{"compound": "Ba₆NaCd₂In₃ intermetallic", "space_group": "Immm", "system": "biaxially strained by -1% in the (010) plane", "method": "DFT (PBEsol)", "lowest optical phonon at the zone centre (negative if imaginary) [cm⁻¹]": 22.69}
{"compound": "Sc₂SbTe", "space_group": "P6̄m2", "method": "DFT (LDA)", "formation energy [eV/atom]": -1.22}
{"compound": "LiAgSc2Te4", "space_group": "I-4", "method": "DFT (PBEsol)", "volume [Å³/atom]": 32.6}
{"compound": "CaMgScAg₃ intermetallic", "space_group": "I4/mmm", "method": "DFT (LDA)", "remark": "doubtful: it includes the strain energy of another functional's geometry", "formation energy [eV/atom]": -0.26}
{"compound": "cobalt aluminum germanide Co₂Al₂Ge", "space_group": "C2/m", "method": "PET-OMat-S (machine-learned potential)", "volume [Å³/atom]": 13.6}
{"compound": "TiIrCu intermetallic", "space_group": "Cmcm", "method": "PET-OMAD-S (machine-learned potential)", "formation energy [eV/atom]": -0.48}
{"compound": "titanium oxide Ti₃O", "space_group": "R3̄c", "method": "HISS", "remark": "without LO-TO splitting", "highest zone-center phonon [cm-1]": 547}
{"compound": "Ga₂Y₂BN₅", "space_group": "Imm2", "method": "DFT (PBEsol)", "remark": "without LO-TO splitting", "highest zone-center phonon [cm-1]": 798}
{"compound": "hcp Au", "system": "uniaxial [112̄0] strain of +0.5%", "method": "HSE12s", "remark": "doubtful: the k-mesh, or the interpolation on it, may be too coarse", "lowest optical phonon at the zone centre (negative if imaginary) [cm⁻¹]": 46.54}
{"compound": "MoPtAl₂ intermetallic", "space_group": "P4/mmm", "method": "WC", "theoretical band gap [eV]": 0.00}
{"compound": "potassium lanthanum titanium oxide KLaTi₂O₆", "space_group": "Imm2", "method": "r²SCAN+D3(BJ)", "formation energy [eV/atom]": -3.36}
{"compound": "Ti₂PtAuIn₂ intermetallic", "space_group": "P6̄m2", "method": "DFT (r2SCAN)", "resistivity at 300 K [μΩ cm]": 37.0}
{"compound": "CsRbK2OI2", "space_group": "I4mm", "method": "DFT (LDA)", "hole mass (harmonic mean over directions) [m_e]": 1.615, "shear modulus (Hill average) [GPa]": 6.60, "Young's modulus (Hill average) [GPa]": 17.82, "elastic constant C11 [GPa]": 39.10, "elastic constant C12 [GPa]": 16.40}
{"compound": "NaLiBF5", "space_group": "C2/c", "method": "PET-MAD-S 1.6 (machine-learned potential)", "volume [Å³/atom]": 11.3}
{"compound": "W3Se4Te2", "space_group": "P-3m1", "method": "rev-vdW-DF2", "density of states within about 0.2 eV of the Fermi level [states/eV per atom]": 0.318}
{"compound": "B2 NiAl", "space_group": "Pm3̄m", "method": "r²SCAN+rVV10", "volume [Å³/atom]": 11.7, "measured": "volume = 11.96 Å³/atom (diffraction)"}
{"compound": "barium cobalt silicide BaCo₂Si₂", "space_group": "I4/mmm", "method": "DFT (PBEsol)", "remark": "without LO-TO splitting", "highest zone-center phonon [cm-1]": 407}
{"compound": "hafnium vanadium nitride Hf₃VN₄", "space_group": "P6̄m2", "method": "r²SCAN-L", "density of states within about 0.2 eV of the Fermi level [states/eV per atom]": 0.523}
{"compound": "In₂AlGaAs₂Sb₂", "space_group": "Pm", "system": "biaxially strained by +1.5% in the (001) plane", "method": "DFT (r2SCAN)", "energy relative to the unstrained cell [meV/atom]": 4.578, "mean in-plane stress, positive in tension [GPa]": 1.679}
{"compound": "CuO", "space_group": "P42/mmc", "system": "+1.2% uniaxial strain along [001]", "method": "hybrid DFT (HSE06)", "density of states within about 0.2 eV of the Fermi level [states/eV per atom]": 0.382, "mean Fermi velocity [10⁵ m/s]": 3.930}
{"compound": "Cs₄Pt₂S₂TeSe", "space_group": "Cm", "method": "hybrid DFT (HSE06)", "theoretical band gap [eV]": 2.08}
{"compound": "HfTiO4", "space_group": "Pmn21", "method": "DFT (LDA)", "theoretical smallest direct gap [eV]": 1.517}
{"compound": "Al₄P₃As", "space_group": "P4̄m2", "system": "under biaxial strain of +2% in the (001) plane, other dimensions fixed", "method": "rSCAN", "energy relative to the unstrained cell [meV/atom]": 9.855, "mean in-plane stress, positive in tension [GPa]": 3.636}
{"compound": "yttrium titanium fluoride YTiF₆", "space_group": "Fm3̄m", "method": "PET-OMat-S (machine-learned potential)", "remark": "without LO-TO splitting", "highest zone-center phonon [cm-1]": 613}
{"compound": "CrAu₅ intermetallic", "space_group": "Cmmm", "method": "DFT (r2SCAN)", "lattice constant a [Å]": 4.154, "lattice constant b [Å]": 12.30, "lattice constant c [Å]": 4.037, "density [g/cm³]": 16.69, "mean distance to the nearest neighbour [Å]": 2.850, "shortest distance from Cr to its first shell of neighbours [Å]": 2.852}
{"compound": "BaSiN₂", "space_group": "Cmce", "method": "hybrid DFT (HSE06)", "volume [Å³/atom]": 15.1, "measured": "volume = 15.09 Å³/atom (150 K, diffraction)"}
{"compound": "Ca2Ag", "space_group": "I4/mmm", "method": "hybrid DFT (HSE06)", "remark": "doubtful: it includes the strain energy of another functional's geometry", "formation energy [eV/atom]": -0.18}
{"compound": "B4AsP3", "space_group": "P-43m", "method": "AM05", "electron effective mass [m_e]": 0.38}
{"compound": "Ga₂GeSe", "space_group": "I4̄2d", "system": "under 4 GPa", "method": "DFT (LDA)", "remark": "without LO-TO splitting", "highest zone-center phonon [cm-1]": 315}
{"compound": "Ta₃ZrW₂ intermetallic", "space_group": "P4/mmm", "system": "ε = +3% along [001], all other strain components zero", "method": "PET-OMAD-S (machine-learned potential)", "lowest optical phonon at the zone centre (negative if imaginary) [cm⁻¹]": 60.83}
{"compound": "K2CdSnS4", "space_group": "I-42m", "system": "at 4.5 GPa", "method": "DFT (r2SCAN)", "lattice constant a [Å]": 7.424, "lattice constant c [Å]": 6.584, "density [g/cm³]": 4.005, "mean distance to the nearest neighbour [Å]": 2.604, "shortest distance from Sn to its first shell of neighbours [Å]": 2.401, "longest distance from Sn to its first shell of neighbours [Å]": 2.401, "measured": "K2CdSnS4 (monoclinic) at ambient pressure: density = 3.209 g/cm³ (calculated from lattice parameters, X-ray)"}
{"compound": "sodium magnesium mercury fluoride Na₂MgHgF₆", "space_group": "R3", "system": "uniaxial [11̄00] strain of -1%", "method": "DFT (PBEsol)", "theoretical smallest direct gap [eV]": 3.021}